First-principles data

β-NaFeO2-type magnesium tin nitride
functional: r²SCANh
calculated minimum direct band gap: 2.26 eV
crystallographic density Dx: 5.14 g cm⁻³
ΔE vs. competing phases: -103 meV per atom
experiment: MgSnN2 (alloy, Fm-3m): band gap = 2.3 eV

(100) ordered V3Ge0.5Si0.5 surface (space group Pm-3)
functional: r2SCAN
surface energy per unit area: 2.52 J/m2